Simulation summary

compound	space group	case	functional	computed bandgap [eV]	experiment
CdI2-type HfS₂	-	uniaxially strained by +2% along [11̄00]	DFT (LDA)	0.72	unstrained HfS2 (1T octahedral layered, P-3m1): band gap 1.96 eV
Ge₂InSbTe₅	#156	uniaxially strained by +3% along [11̄00]	rVV10	0.00	-
cubic FeF₃	#221	-	DFT-r2SCAN	1.07	-
Ge2SSe	P21/c	-	HSE06@PBE	1.55	Ge2SSe (alloy, Pnma): band gap 1.28 eV (optical absorption)
InGa3Se3S	P3m1	at 4.5 GPa	GLLB-SC	1.37	-
B1 MgS	-	-	HSE06@PBE	3.84	-
IrAl	#166	-	DFT-r2SCAN	0.00	-
NaCl-type NaH	-	uniaxially strained by +1.2% along [001]	HSE06@PBE	4.83	-
AlGa₂N₃	#156	P3m1 chemical order, 17% hetero-pairs	DFT-PBEsol	2.34	AlGa2N3 (alloy, P63mc): band gap 4.09 eV (film, photoluminescence peak)
BaSrTi2O6	Cm	+1.5% shear strain between [100] and [010]	optB86b-vdW	1.96	BaSrTi2O6 (alloy, Pm-3m): band gap 3.46 eV (film, optical absorption edge)
NaCl-type YbS	-	-	r2SCAN0	1.73	band gap 1.0 eV (approximate)
MgCd₂Te₃	#119	-	HSE06@PBE	1.98	-
GaVP	#189	at the lattice parameters of TaGaP	DFT-PBE	0.00	-
Ruddlesden-Popper SnSr₂O₄	#139	-	GLLB-SC	5.52	SnSr2O4 (Cmce): optical gap 4.6 eV (roughly, at an unstated temperature, by optical absorption)
OsMg₂H₆	#225	biaxially strained by +3% in the (111) plane	HSE06@PBE	4.52	-
AlGa₂LuS₆	#146	-	WC	1.06	-